Q: What does a Pourbaix diagram (r2SCAN, with tabulated energies of ions and oxides) give for hexagonal BeHf6Ge2 (space group P-62m) (pH: 7)?
A: The energy above the Pourbaix hull at pH = 7 and E = 1.23 V is 8.92 eV per atom, the dissolved plus gaseous atom fraction on an O- and H-free basis (pH = 7, E = 1.23 V) is 0.00 % and the V(O-containing solid products)/V(parent) at pH 7, E = 1.23 V is 1.6.